Computed values

Compound  Symmetry  System  Functional  Remark  Result  experimental value
monoclinic As4Ga3In2Sb  No. 8  -  DFT-PBEsol  -  mean atomic volume 26 A^3/atom  -
tetragonal AuSi3Sr  No. 107  +0.75% biaxial strain in the (001) plane, indexed on the ordered cell  PBE+D3  -  DOS within ~0.4 eV of EF 0.266 states/eV per atom  -
monoclinic ordered RuGe0.5Si0.5(001)  No. 4  9.5-Å-thick slab  DFT-PBE  -  E_vac − EF 4.5 eV  -
hexagonal Ge2Ta(0001)  No. 180  9.0-Å-thick slab  DFT-PBEsol  -  specific surface energy 2.0 J/m2  -
orthorhombic CaMgSi(001)  No. 62  12.4-Å-thick slab  DFT-PBE  doubtful: the gap is so narrow that the bands may be crossed or inverted  calculated minimum vertical band gap 0.266 eV  bulk CaMgSi (Pnma): band gap = 0.26 eV (photoemission)
Si3C  P3m1  neutral Si-on-C antisite (site 1 of 3), 36-atom cell, C-rich  PET-OMAD-S (machine-learned potential)  -  ΔEf -0.5 eV  -
trigonal Mg2O3Zn  No. 164  In_Mg center (site 3 of 3), 1/16 substitution  PET-OMat-S (machine-learned potential)  -  substitutional energy 4.5 eV  -
In8Ga2PNAs8  C2  -  DFT-PBEsol  -  calculated band gap 0.0 eV  -